First-principles data

We ran PBE on CaPbRu2O6 in Imm2 and found that its volume is 12.2 Å³/atom.

We ran PBE+D3(BJ) on HfPtSe4 in P2/m, #10 (under biaxial strain of -0.8% in the (100) plane) and found that its volume is 22.2 Å³/atom.

We ran RPBE on NaPb in R-3m, #166 and found that its volume is 31.3 Å³/atom. In experiments on NaPb (I41/acd), the volume is 31.04 Å³/atom (diffraction).

When Li3Ga in Fm-3m, #225 is calculated with PBE, the volume is 16.2 Å³/atom.

We ran PET-OMat-S (machine-learned potential) on Ti2CN in P4/mmm and found that its volume is 9.9 Å³/atom.

We ran PBE+U on GdAgZrO4 in Pbcm, #57 and found that its volume is 15.5 Å³/atom.

We ran PBEsol on LaBiIn2O6 in P-3m1 and found that its volume is 15.3 Å³/atom.

When ε-Ag3Sn in Pmmn, #59 (under biaxial strain of -2.4% in the (001) plane) is calculated with MACE-MPA-0 (machine-learned potential), the volume is 19.1 Å³/atom. Experiment gives unstrained Ag3Sn (Pmmn) a volume of 18.49 Å³/atom (diffraction).

We ran SevenNet-0 (machine-learned potential) on HfNiGe2 in Pmn21, #31 (-1.2% axial strain in the [001] direction) and found that its volume is 16.2 Å³/atom.

We ran PBEsol on SnPb3S4 in Cmmm (at 2 GPa) and found that its volume is 24.4 Å³/atom.

When In6P3As2Sb in P-4m2, #115 (pressure: 8 GPa) is calculated with PET-OMAD-S (machine-learned potential), the volume is 24.9 Å³/atom.

When ordered In0.75Ga0.25N in P-43m, #215 (under biaxial strain of +0.75% in the (001) plane) is calculated with GFN1-xTB (tight binding), the volume is 16.2 Å³/atom.